At the DFT-r2SCAN level, the (10-10) surface of TaAgS2 in P63/mmc (11.4 Å film) shows a calculated band gap of 0.00 eV.
According to DFT-HSE06, a (0001)-oriented rhombohedral VMo4 surface in No. 166 (17.9 Å film) has a calculated band gap of 0.00 eV.
At the DFT-PBEsol level, the (010) surface of Pd5CuGa6 in Cmmm (13.0 Å film) shows a surface energy of 0.97 J/m2.
According to SCAN, gamma′-Ni3Al in No. 221 has a density of states within about 0.4 eV of the Fermi level of 0.587 states/eV per atom, a spin polarisation near the Fermi level of -48.28 % and a largest spin moment on one atom of 0.335 μB. When it is measured, the ordered moment is 0.075 μB (cubic Cu3Au type (L1_2), for Ni, magnetisation).